DFT results

Ti3C2Si MAX phase, Nb_Ti center (3-fold site), 1 in 24
functional: HSEsol
density of states within about 0.4 eV of the Fermi level: 0.252 states/eV per atom

AgTa7 [Im-3m]
functional: MN12-L
density of states within about 0.4 eV of the Fermi level: 1.021 states/eV per atom

La3Rh2C2N3 [I4/mmm]
functional: r2SCAN meta-GGA
density of states within about 0.4 eV of the Fermi level: 0.264 states/eV per atom

GaZn7La2 [P-4m2], neutral V_Zn center (site 2 of 5), 30-atom cell
functional: DFT (PBEsol)
density of states within about 0.4 eV of the Fermi level: 0.604 states/eV per atom

cubic titanium trialuminide, W_Ti center, 12.5% W
functional: HISS
density of states within about 0.4 eV of the Fermi level: 0.436 states/eV per atom

PdCu6 [P4/mmm]
functional: BLYP
density of states within about 0.4 eV of the Fermi level: 0.284 states/eV per atom

AuO [C2/c], neutral Au vacancy (next to 4 O), 32-atom cell
functional: HSE06 hybrid DFT
density of states within about 0.4 eV of the Fermi level: 0.176 states/eV per atom

barium cobalt tantalate [P-3m1], neutral V_O center (next to 2 Ta), 30-atom cell
functional: DFT (PBEsol)
density of states within about 0.4 eV of the Fermi level: 0.251 states/eV per atom
spin polarisation near the Fermi level: -82.44 %
net spin moment of the cell: 4.378 μB
largest spin moment on one atom: 2.298 μB

A15 IrTi3, Mg_Ir center, 25% Mg
functional: HSE12s
density of states within about 0.4 eV of the Fermi level: 1.010 states/eV per atom

Rh2CuO4 [I41/amd]
functional: DFT-LDA
density of states within about 0.4 eV of the Fermi level: 0.930 states/eV per atom
largest spin moment on one atom: 0.000 μB
experimental value: ordered moment = 0.56 μB (tetragonally distorted spinel, powder, for Cu, 4 K, neutron scattering)

GaPd2Sc [Fm-3m]
functional: OFR2
density of states within about 0.4 eV of the Fermi level: 0.504 states/eV per atom

Ta5As2P3 [P-6m2], neutral P_As center, 30-atom cell
functional: DFT (PBEsol)
density of states within about 0.4 eV of the Fermi level: 0.184 states/eV per atom

B1 hafnium carbide, Ni_Hf center, 1 in 16
functional: HSE06 hybrid DFT
density of states within about 0.4 eV of the Fermi level: 0.108 states/eV per atom

MoV2 [Fd-3m], neutral vanadium-on-molybdenum antisite, 24-atom cell
functional: DFT (PBEsol)
density of states within about 0.4 eV of the Fermi level: 0.772 states/eV per atom

Zn2Cu2Ca [I4/mmm], Ag_Zn center, 1 in 10
functional: MS-B86bl
density of states within about 0.4 eV of the Fermi level: 0.416 states/eV per atom

GaInAg2Y4 [R-3m], neutral V_Y center (14-fold site), 32-atom cell
functional: r2SCAN meta-GGA
density of states within about 0.4 eV of the Fermi level: 0.579 states/eV per atom

Y4AsSb3 [Cmmm]
functional: r2SCAN meta-GGA
density of states within about 0.4 eV of the Fermi level: 0.118 states/eV per atom

Mg2NiAl3 [P63/mmc], neutral Ni vacancy, 36-atom cell
functional: HSE06 hybrid DFT
density of states within about 0.4 eV of the Fermi level: 0.275 states/eV per atom

AlIn5N5As [P1], neutral V_In center (site 1 of 5), 24-atom cell
functional: HSEsol+SOC
remark: doubtful: a missing or small moment may come from starting with too little spin, or none
density of states within about 0.4 eV of the Fermi level: 0.197 states/eV per atom

WP2 [C2/m], Cl substituting for P (8-fold site), 12.5% Cl
functional: DFT (PBEsol)
density of states within about 0.4 eV of the Fermi level: 0.340 states/eV per atom

In3Au3Sb [R-3], Cd_In center, 1 in 12
functional: DFT (PBEsol)
remark: doubtful
density of states within about 0.4 eV of the Fermi level: 0.354 states/eV per atom

In3Ag6Au5 [P3m1], Sn_In center (site 3 of 3), 16.7% Sn
functional: r2SCAN meta-GGA
density of states within about 0.4 eV of the Fermi level: 0.284 states/eV per atom

PdNiTi2 [Cmmm]
functional: optB86b-vdW
density of states within about 0.4 eV of the Fermi level: 1.272 states/eV per atom

MoNbO4 [I-4m2], neutral V_Mo center, 30-atom cell
functional: r2SCAN meta-GGA
density of states within about 0.4 eV of the Fermi level: 0.428 states/eV per atom